Simulation summary

r2SCAN predicts that a KLiLa<sub>5</sub>MoTc<sub>4</sub>O<sub>18</sub>(010) slab (Pc) has an IP of 3.9 eV.

r²SCAN+U gives a La<sub>5</sub>Cr<sub>5</sub>O<sub>14</sub>(11-4) slab (C2/c) an IP of 3.9 eV.

r2SCAN predicts that a LiB<sub>2</sub>C<sub>5</sub>N(010) slab (Imm2) has an IP of 2.4 eV.

r2SCAN predicts that the Cs2RbK6P3 (011) surface (Pmmn, #59) has an IP of 1.8 eV.

r2SCAN gives a wurtzite-derived beryllium silicon nitride(110) slab an IP of 5.5 eV.

r2SCAN predicts that a CdZn<sub>2</sub>S<sub>3</sub>(010) slab (Cc) has an IP of 6.2 eV.

r2SCAN predicts that the (001) surface of Gd2Cr3S12 (P-1) has an IP of 5.8 eV.

r2SCAN gives a layered caesium antimony iodide(0001) slab an IP of 5.8 eV. In experiments on Cs3Sb2I9 (P-3m1), the ionisation energy is 5.6 eV (film, photoelectron spectroscopy).